* 4H hexagonal elemental silver, +4.5% shear strain between [1-100] and [0001]: GGA-PBE ⟨d_NN⟩ 2.898 angstrom, minimum distance from Ag to its nearest neighbors 2.893 angstrom, largest Ag–ligand distance in the first coordination shell 3.020 angstrom
* C2NbSi [R3m]: PET-OMAD-S (machine-learned potential) (remark: without LO-TO splitting) highest Γ-point phonon frequency 719 cm⁻¹
* NaSbTe2 [P3m1]: PBE+D3(BJ) hole effective mass m_h* harmonically averaged over directions 0.157 m_0
* bismuth ruthenium iron oxide Bi2RuFeO6 [R3], +1.5% uniaxial strain along [0001]: LDA total magnetic moment per atom 0.39 μB/atom
* CoZnO2 [P3m1]: GGA-PBE (remark: not the ground state) mean atomic volume 12.2 Å3/atom
* gallium aluminum antimonide Ga2AlSb3 [C2/m], -2% biaxial strain in the (001) plane: r²SCAN largest Sb–ligand distance in the first coordination shell 3.320 angstrom, relative change in the (001) interplanar spacing 2.012 %
* CGe7 [P3m1], +1.5% shear strain between [0001] and [1-100]: GFN1-xTB (tight binding) density of states N(E) averaged over approximately E_F ± 0.4 eV 0.156 states/eV per atom, E(ε) − E(0) 0.424 meV per atom, tangential stress 0.441 GPa
* Ge3Si [R-3m]: GFN1-xTB (tight binding) lowest zone-center optical phonon frequency (negative if imaginary) 45.56 cm⁻¹
* Mo4Cr2CN [P-3m1], on the lattice of Ti4Cr2CN: PW91 (remark: doubtful) density of states N(E) averaged over approximately E_F ± 0.2 eV 0.918 states/eV per atom
* SiH [P-3m1], -3% biaxial strain in the (0001) plane: rev-vdW-DF2 mean atomic volume 15.6 Å3/atom [measured: unstrained SiH (P-3m1): volume 17.15 Å³/atom (diffraction)]
* niobium hafnium silicide NbHf7Si8 [Pmmm]: r²SCAN mass density 9.400 g/cm3, ⟨d_NN⟩ 2.678 angstrom, unit cell dimension a 3.821 angstrom, cell parameter along the b axis 7.529 angstrom, unit cell dimension c 9.621 angstrom, mean distance d_avg of the 12 nearest atoms from the Nb site 2.898 angstrom
* Co3Pt2Cu3Al8 intermetallic [Pmm2], +2.4% biaxial strain in the (001) plane: vdW-DF-C09 (remark: doubtful: the smearing may have much effect on the result) total magnetic moment per atom 0.04 μB/atom